spinel Sc2CdSe4: calculated and measured properties

Lattice constant a
- calculated, DFT (r2SCAN): 11.28 Å
- calculated, DFT-PBEsol: 11.18 Å
- lab: 11.208 Å (experimental value from ICSD)